DFT results

Task: estimate the HSE06+D3 result for AsF₃ (#63).
Answer: D_calc 3.804 g/cm3, nearest-neighbor distance averaged over all atoms 1.887 Å, lattice constant a 3.202 Å, lattice parameter b 8.946 Å, lattice parameter c 8.041 Å and ⟨d⟩ from the As site to its 9 NNs 2.521 Å

Task: estimate the r2SCAN meta-GGA result for AgMgInSe3 (Cm).
Answer: D_calc 4.869 g/cm3, nearest-neighbor distance averaged over all atoms 2.576 Å, lattice constant a 14.13 Å, lattice parameter b 4.253 Å, lattice parameter c 6.074 Å and lattice parameter β (conventional cell) 115.2 deg

Q: What does r2SCAN meta-GGA give for TiSn₃C₄ (#160)?
A: The D_calc is 6.116 g/cm3, the nearest-neighbor distance averaged over all atoms is 2.127 Å, the lattice constant a is 3.527 Å, the lattice parameter c is 34.19 Å and the ⟨d⟩ from the Sn site to its 4 NNs is 2.175 Å.

Q: What does HSE06 hybrid DFT give for Cs₂HgTe (#225)?
A: The D_calc is 5.276 g/cm3, the nearest-neighbor distance averaged over all atoms is 3.930 Å, the lattice constant a is 9.077 Å and the ⟨d⟩ from the Cs site to its 8 NNs is 3.930 Å.

Task: estimate the r2SCAN meta-GGA result for ScAl3N4 (P3m1).
Answer: D_calc 3.322 g/cm3, nearest-neighbor distance averaged over all atoms 1.912 Å, lattice constant a 3.195 Å, lattice parameter c 10.28 Å and ⟨d⟩ from the Sc site to its 4 NNs 2.045 Å

Q: What does r2SCAN meta-GGA give for Lu₂ScInN₄ (#123)?
A: The D_calc is 9.158 g/cm3, the nearest-neighbor distance averaged over all atoms is 2.337 Å, the lattice constant a is 4.685 Å, the lattice parameter c is 4.675 Å and the ⟨d⟩ from the Lu site to its 6 NNs is 2.341 Å.

Task: estimate the DFT (PBEsol) result for BiInTe₃ (#11).
Answer: D_calc 6.891 g/cm3, nearest-neighbor distance averaged over all atoms 2.864 Å, lattice constant a 7.311 Å, lattice parameter b 4.447 Å, lattice parameter c 10.48 Å and lattice parameter β (conventional cell) 91.88 deg

Task: estimate the r2SCAN meta-GGA result for Ca₂IrCdC (#123).
Answer: D_calc 6.433 g/cm3, nearest-neighbor distance averaged over all atoms 2.446 Å, lattice constant a 5.155 Å, lattice parameter c 3.855 Å and ⟨d⟩ from the Cd site to its 22 NNs 3.683 Å

Q: What does r2SCAN meta-GGA give for Sc₅In₃N₈ (#166)?
A: The D_calc is 5.970 g/cm3, the nearest-neighbor distance averaged over all atoms is 2.263 Å, the lattice constant a is 3.239 Å, the lattice parameter c is 62.58 Å and the ⟨d⟩ from the In site to its 6 NNs is 2.317 Å.

Q: What does r2SCAN meta-GGA give for TiMnPb (P63/mmc) (remark: doubtful)?
A: The D_calc is 9.089 g/cm3, the nearest-neighbor distance averaged over all atoms is 2.796 Å, the lattice constant a is 4.706 Å, the lattice parameter c is 5.906 Å and the ⟨d⟩ from the Ti site to its 14 NNs is 3.072 Å.

Task: estimate the r2SCAN meta-GGA result for BeZnSn₂N₄ (#82).
Answer: D_calc 6.244 g/cm3, nearest-neighbor distance averaged over all atoms 1.905 Å, lattice constant a 4.576 Å, lattice parameter c 9.345 Å and ⟨d⟩ from the Sn site to its 4 NNs 2.075 Å

Task: estimate the r2SCAN meta-GGA result for Pb₂HgSeTe₂ (#44).
Answer: D_calc 8.489 g/cm3, nearest-neighbor distance averaged over all atoms 3.074 Å, lattice constant a 4.476 Å, lattice parameter b 6.268 Å, lattice parameter c 13.23 Å and ⟨d⟩ from the Hg site to its 6 NNs 3.075 Å

Task: estimate the r2SCAN meta-GGA result for SrMgSSe (#160).
Answer: D_calc 3.889 g/cm3, nearest-neighbor distance averaged over all atoms 2.801 Å, lattice constant a 4.065 Å, lattice parameter c 19.96 Å and ⟨d⟩ from the Mg site to its 6 NNs 2.754 Å

Q: What does r2SCAN meta-GGA give for Cd₄Hg₂S₃Se₃ (#8)?
A: The D_calc is 6.001 g/cm3, the nearest-neighbor distance averaged over all atoms is 2.575 Å, the lattice constant a is 22.10 Å, the lattice parameter b is 4.264 Å, the lattice parameter c is 6.953 Å and the lattice parameter β (conventional cell) is 90.02 deg.

Q: What does r2SCAN meta-GGA give for BaSb2Bi (C2/m)?
A: The D_calc is 6.530 g/cm3, the nearest-neighbor distance averaged over all atoms is 3.038 Å, the lattice constant a is 13.05 Å, the lattice parameter b is 8.925 Å, the lattice parameter c is 5.558 Å and the lattice parameter β (conventional cell) is 112.0 deg.

Task: estimate the r2SCAN meta-GGA result for AgAlS2 (P3m1).
Answer: D_calc 4.501 g/cm3, nearest-neighbor distance averaged over all atoms 2.412 Å, lattice constant a 3.517 Å, lattice parameter c 6.853 Å and closest interatomic contact involving silver 2.425 Å
Experiment gives it a = 3.5, c = 6.84 Å (diffraction). Experiment gives AgAlS2 (chalcopyrite, I-42d) a density of 3.94 g/cm³.

Q: What does r2SCAN meta-GGA give for C15 NbCr₂ (#227) (+2.4% [110] uniaxial strain)?
A: The D_calc is 7.865 g/cm3, the nearest-neighbor distance averaged over all atoms is 2.570 Å, the shortest bond length from Cr to its first coordination sphere is 2.435 Å, the longest Cr bond length in the first coordination shell is 2.503 Å and the strain averaged over the two transverse directions is -0.869 %.
As measured, unstrained NbCr2 (Fd-3m) has a density of 7.7 g/cm³.

Task: estimate the r2SCAN meta-GGA result for PtCoGeSi (#31).
Answer: D_calc 10.52 g/cm3, nearest-neighbor distance averaged over all atoms 2.347 Å, lattice constant a 3.494 Å, lattice parameter b 5.333 Å, lattice parameter c 6.009 Å and ⟨d⟩ from the Co site to its 10 NNs 2.607 Å

Q: What does r2SCAN meta-GGA give for YIn₂GaN₄ (#111)?
A: The D_calc is 6.129 g/cm3, the nearest-neighbor distance averaged over all atoms is 2.065 Å, the lattice constant a is 4.972 Å, the lattice parameter c is 4.869 Å and the ⟨d⟩ from the Ga site to its 4 NNs is 1.989 Å.

Task: estimate the r2SCAN meta-GGA result for Ti₂Sn₂Te₃SSe₄ (#1).
Answer: D_calc 4.447 g/cm3, nearest-neighbor distance averaged over all atoms 2.451 Å, lattice constant a 6.805 Å, lattice parameter b 6.954 Å, lattice parameter c 8.644 Å and average distance from S to its 2 nearest neighbors 2.355 Å

Q: What does r2SCAN meta-GGA give for PbSn3S4 (Cmmm)?
A: The D_calc is 5.737 g/cm3, the nearest-neighbor distance averaged over all atoms is 2.907 Å, the lattice constant a is 8.273 Å, the lattice parameter b is 11.70 Å, the lattice parameter c is 4.137 Å and the ⟨d⟩ from the S site to its 6 NNs is 2.925 Å.

Task: estimate the HSE06 hybrid DFT result for HgInF₅ (#63).
Answer: D_calc 6.585 g/cm3, nearest-neighbor distance averaged over all atoms 2.144 Å, lattice constant a 7.331 Å, lattice parameter b 8.352 Å, lattice parameter c 6.761 Å and average distance from Hg to its 6 nearest neighbors 2.342 Å

Task: estimate the r2SCAN meta-GGA result for RbAlCl₆ (#1).
Answer: D_calc 2.015 g/cm3, nearest-neighbor distance averaged over all atoms 2.287 Å, lattice constant a 5.997 Å, lattice parameter b 6.676 Å, lattice parameter c 6.960 Å and mean nearest-neighbor distance d_NN(Cl) 2.121 Å

Task: estimate the r2SCAN meta-GGA result for GaAlB₂N₄ (#8).
Answer: D_calc 4.425 g/cm3, nearest-neighbor distance averaged over all atoms 1.658 Å, lattice constant a 9.323 Å, lattice parameter b 2.827 Å, lattice parameter c 5.023 Å and lattice parameter β (conventional cell) 98.75 deg